Simulation summary

Sc4BiTe3 (Cmmm, orthorhombic) | HSEsol+SOC | cell volume per atom 25 Å³/atom
In5N2As2Sb (R3m, rhombohedral) | PET-OMAD-S (machine-learned potential) | cell volume per atom 24 Å³/atom
In2Ga3As3Sb2 (Imm2) | PET-OMat-S+D3(BJ) (machine-learned potential) | cell volume per atom 27 Å³/atom
CsLi3Ta3NbS12 (R-3, rhombohedral) | PBEsol | cell volume per atom 19 Å³/atom
Cd2Ga8P8SeS (Pm, monoclinic) | HSE06 | cell volume per atom 21 Å³/atom
La3Ir (Pnma, orthorhombic) | PBEsol | cell volume per atom 30 Å³/atom
Fe4NiGa2 (C2/m, monoclinic) | PBEsol | cell volume per atom 11 Å³/atom
MoCo2 (P63/mmc, hexagonal) | PBEsol | cell volume per atom 12 Å³/atom
CdHg4STe4 (Imm2, orthorhombic) | PBEsol | cell volume per atom 32 Å³/atom
ThPd2Ge2 (I4/mmm, tetragonal) | MACE-MPA-0 (machine-learned potential) | cell volume per atom 19 Å³/atom
yttrium monosilicide (P21/m, monoclinic) | HSE06 | cell volume per atom 22 Å³/atom
TaPt2Ni (Pmmn, orthorhombic) | EAM (force field) | cell volume per atom 15 Å³/atom
Pd2Te3 (R-3, rhombohedral) | PBEsol | cell volume per atom 23 Å³/atom
CsBaTeF (P4/nmm, tetragonal) | SevenNet-0 (machine-learned potential) (remark: doubtful: it relaxed to a cell whose proportions differ from the given one's by over 8%) | cell volume per atom 35 Å³/atom
rock salt silver fluoride (Fm-3m, cubic) | PET-MAD-S 1.6 (machine-learned potential) | cell volume per atom 15 Å³/atom; vs experiment: volume = 14.89 Å³/atom (diffraction)
NbV3Mo2Si2 (Pmm2) | r2SCAN | cell volume per atom 14 Å³/atom